the trigonal Cs₂PtC₂ (11-20) surface (P-3m1, #164) (11.2 Å film) was studied in DFT-PBE, where its calculated minimum direct band gap equals 1.128 eV. orthorhombic TiWO₅ (Pmn2₁, #31) was studied in HSEsol, where its calculated minimum direct band gap equals 3.142 eV. Within r²SCAN+rVV10, brucite (H₂MgO₂) is found to have a calculated minimum direct band gap of 5.253 eV. A free-standing 2D crystal of rhombohedral MoSeTe (R3m, #160) (3 layers) was studied in HSE06@PBE (remark: doubtful: the step to a band edge, which was taken from another method's bands, may not hold here), where its calculated minimum direct band gap equals 0.837 eV. Experimentally, bulk GaP (F-43m) has a smallest direct gap of 2.78 eV (298 K, at zone centre). the rhombohedral gallium phosphide (11-20) surface (R-3m, #166) (5.8 Å film) was studied in PBE0@PBE, where its calculated minimum direct band gap equals 1.371 eV. Experimentally, CdTe (wurtzite, P63mc) has a band gap of 1.53 eV (nanostructure, micro-photoluminescence). Within SCAN, the (11-20) surface of wurtzite CdTe (P63mc) (6.9 Å film) is found to have a calculated minimum direct band gap of 2.077 eV. the hexagonal GaVC₂ (11-20) surface (P6₃mc, #186) (6.6 Å film) was studied in hybrid DFT (HSE06), where its calculated minimum direct band gap equals 1.378 eV. Measurements on bulk TlI (Cmcm) find a band gap of 2.79 eV. the CsCl-type thallium iodide (110) surface (Pm-3m, #221) (8.9 Å film) was studied in HSE06@PBE, where its calculated minimum direct band gap equals 2.614 eV. Within HSE06@PBE, a free-standing 2D crystal of monoclinic InTeI (P2₁/c, #14) (1 layer) is found to have a calculated minimum direct band gap of 2.236 eV. Within DFT (LDA), a free-standing 2D crystal of rhombohedral ordered In₀.₅Ga₀.₅Se (R3m, #160) (3 layers) is found to have a calculated minimum direct band gap of 0.658 eV. the monoclinic silver carbonate (001) surface (14.8 Å film) was studied in DFT (LDA), where its calculated minimum direct band gap equals 0.857 eV. the monoclinic Sn₂Ge₃S₂Te₃ (010) surface (Cm, #8) (6.2 Å film) was studied in HSE06@PBE, where its calculated minimum direct band gap equals 0.719 eV. As measured, bulk Ga0.5In0.5P (alloy, F-43m) has a band gap of 1.85 eV (direct). The (11-20) surface of InGaP2 (P3m1) (4.0 Å film) was studied in HSE06@PBE, where its calculated minimum direct band gap equals 2.705 eV. Experimentally, bulk SnSe2 (P-3m1) has a smallest direct gap of 1.62 eV (optical measurement). Within HSE06@PBE, a free-standing 2D crystal of 1T-tin diselenide (2 layers) is found to have a calculated minimum direct band gap of 1.652 eV. Within DFT (LDA), orthorhombic GaAl₂P₃ (Imm2, #44) is found to have a calculated minimum direct band gap of 1.851 eV. The (010) surface of Ge2BiSbTe5 (Cm) (12.3 Å film) was studied in hybrid DFT (HSE06) (remark: doubtful: differences from other cells or methods may come from unequal k-meshes, smearings or other settings), where its calculated minimum direct band gap equals 1.211 eV. Within DFT-PBE, the 2H-Si₀.₅Ge₀.₅ (10-10) surface (3.4 Å film, hydrogen-capped) is found to have a calculated minimum direct band gap of 1.607 eV. Experimentally, bulk ZnSe (cubic, F-43m) has a band gap of 2.8 eV. A sheet of ZnSe (P4/nmm) (4 layers) was studied in PBE+D3, where its calculated minimum direct band gap equals 1.746 eV. Within DFT-PBE, the monoclinic ordered NbAs₀.₅P₀.₅ (010) surface (Pc, #7) (14.5 Å film) (remark: doubtful: the gap is so narrow that the bands may be crossed or inverted) is found to have a calculated minimum direct band gap of 0.159 eV. Within HSE06@PBE, the monoclinic Ge₂SiN₄ (010) surface (P2₁/m, #11) (6.0 Å film) is found to have a calculated minimum direct band gap of 2.688 eV. monoclinic Sn₂ZnO₃ (C2/m, #12) was studied in HSE06@PBE, where its calculated minimum direct band gap equals 2.404 eV. Within PBEsol+D3(BJ), a sheet of SnSSe (Cm) (1 layer) is found to have a calculated minimum direct band gap of 0.894 eV. Within hybrid DFT (HSE06), orthorhombic ordered W₀.₅Mo₀.₅Te₂ (Pmmn, #59) is found to have a calculated minimum direct band gap of 1.274 eV. In experiments on WSSe (alloy, P63/mmc), the optical gap is 1.77 eV (1 layer, micro-photoluminescence peak). Within PBE+D3(BJ), a free-standing 2D crystal of rhombohedral WSSe (R3m, #160) (1 layer) is found to have a calculated minimum direct band gap of 1.814 eV.